Computed values

* ordered Sc0.25In0.5Ga0.25N in No. 156: MS0 V/N 14.4 A^3/atom
* elemental chlorine in No. 166: r²SCAN+D3(BJ) V/N 29.1 A^3/atom; vs experiment: Cl (Cmce): volume = 29.05 Å³/atom (diffraction)
* LaFe2In2B in No. 123: r²SCAN (remark: without LO-TO splitting) ω_max(Γ) 491 cm⁻¹
* NBrCl in No. 2, (100)-plane biaxial strain: +2.4%, cell clamped out of plane: GW (G0W0 from HSE06) calculated min. direct gap 5.049 eV
* ThCdNAs in No. 166: r²SCAN+rVV10 enthalpy of formation -1.25 eV atom⁻¹
* AgCuAlIn3 in No. 24: HSE V/N 21.4 A^3/atom
* ZrMoSi in Fmmm: r²SCAN+SOC enthalpy of formation -0.53 eV atom⁻¹
* Ni3InN in No. 221: GGA-PBEsol (remark: without LO-TO splitting) ω_max(Γ) 533 cm⁻¹
* Ta2CrMn2Co in No. 12: GGA-PBEsol density 12.68 g/cm³, mean NN distance 2.478 angstrom, lattice parameter along the a axis 8.039 angstrom, b 4.716 angstrom, lattice parameter c 4.805 angstrom, β (conventional cell) 123.1 degrees
* Sc2RuNi in No. 123: r²SCAN bulk modulus 134 GPa
* SrPb2SnTe4 in No. 10: GGA-PBEsol Debye temperature from elastic wave velocities 188.4 K
* TaNbNi2Ga2 in P-4m2: LDA excess enthalpy over a mechanical mixture of F-43m TaNiGa and F-43m NbNiGa -0.313 meV/atom
* A15 Nb3In, pressure: 12 GPa: AM05 V/N 17.0 A^3/atom; vs experiment: Nb3In (Pm-3n) at ambient pressure: volume = 18.64 Å³/atom (diffraction)
* Fr2AsCl5 in I4mm, -0.75% biaxial strain in the (001) plane: PET-MAD-S 1.6 (machine-learned potential) strain energy Es 0.255 meV/atom, mean in-plane normal stress in the tension-positive convention -0.136 GPa
* CuPtAgAl in No. 216: SevenNet-l3i5 (machine-learned potential) V/N 14.9 A^3/atom
* ordered Hf0.75Ti0.25RhBi in No. 215: GGA-PBEsol enthalpy of formation -0.62 eV atom⁻¹